Simulation summary

With HSE06, we obtain for a two-dimensional (2D) nanosheet of PbSnI4 a theoretical Eg of 2.81 eV.
With r²SCAN, we obtain for WCo3PtNi3 in P-4m2, #115 (+2% uniaxial strain along [110]) a theoretical Eg of 0.00 eV.
Calculations on LiLaSb2 in P4/nmm, #129 (-0.75% biaxial strain in the (001) plane) with GGA-PBEsol yield a theoretical Eg of 0.00 eV.
With WC, we obtain for Sc2ZnO4 in R3m, #160 a theoretical Eg of 2.80 eV.
With GGA-PBE, we obtain for ZrAl in R-3m, #166 (on the lattice of TiAl) a theoretical Eg of 0.00 eV. In the lab, unstrained ZrAl (Cmcm) shows a band gap of 0 eV (metallic, no gap).
With PBE0@PBE, we obtain for MgZn5S6 in Cm, #8 a theoretical Eg of 4.06 eV.
With HSE06, we obtain for Pt2NI in P-4m2, #115 a theoretical Eg of 0.00 eV.
With PBE0, we obtain for NaAgO in F-43m, #216 a theoretical Eg of 0.85 eV.
With HSE03, we obtain for Y3Sc5N8 in Cmm2, #35 a theoretical Eg of 0.71 eV.
With GGA-PBEsol, we obtain for Ti4CN in I-4m2, #119 (-1% uniaxial strain along [100]) a theoretical Eg of 0.00 eV.
With HSE06@PBE, we obtain for Ga3AlAs4 in P-4m2 a theoretical Eg of 1.57 eV. When Ga0.75Al0.25As (alloy, F-43m) is measured, the band gap is 1.81 eV (film, 300 K, direct, reflectivity).
Calculations on cristobalite-type boron arsenate with HSE06@PBE yield a theoretical Eg of 6.50 eV.
Calculations on ordered Sc0.5Ga0.5N in P4/mmm, #123 with PBE0 yield a theoretical Eg of 1.34 eV.
With r²SCAN, we obtain for SnWO5 in Pmc2_1, #26 (+2% uniaxial strain along [001]) a theoretical Eg of 1.81 eV.
Calculations on α-MoB2 in P6/mmm (-3% biaxial strain in the (0001) plane, other dimensions held) with GGA-PBEsol yield a theoretical Eg of 0.00 eV. Experimentally, unstrained MoB2 (hexagonal, P6/mmm) has a band gap of 0 eV (metallic, no gap).
With optB88-vdW, we obtain for ordered In0.5Ga0.5N in R-3m, #166 a theoretical Eg of 0.15 eV. In experiments on In0.5Ga0.5N (alloy, wurtzite, P63mc), the band gap is 1.75 eV (film, 295 K, optical absorption).
With LDA, we obtain for InCrBr3 in P2_1/c, #14 (-1.5% biaxial strain in the (001) plane, other dimensions held) (remark: doubtful: the gap is so narrow that the bands may be crossed or inverted) a theoretical Eg of 0.12 eV.
Calculations on Sr2HfRuO6 in I4/m, #87 (-2% biaxial strain in the (100) plane) with RPBE yield a theoretical Eg of 0.00 eV.
With r²SCAN, we obtain for InAlO3 in R3m (+0.8% uniaxial strain along [0001]) a theoretical Eg of 2.64 eV.
Calculations on sodium iodide in Fm-3m, #225 with HSE06+D3(BJ) yield a theoretical Eg of 4.61 eV. In experiments on it, the band gap is 5.9 eV (300 K, Tl-activated scintillator).
With HSE06@PBE, we obtain for ordered W0.5Mo0.5STe in Cm, #8 (+0.75% biaxial strain in the (100) plane) a theoretical Eg of 1.19 eV.
Calculations on TiTaSiGe in Pmmm, #47 (-2% biaxial strain in the (001) plane) with GGA-PBE yield a theoretical Eg of 0.00 eV.
Calculations on Ni4CuAl5 in P-6m2, #187 with LDA yield a theoretical Eg of 0.00 eV.
Calculations on Ti3CrN4 in Pm-3m, #221 with HSE06 yield a theoretical Eg of 0.00 eV.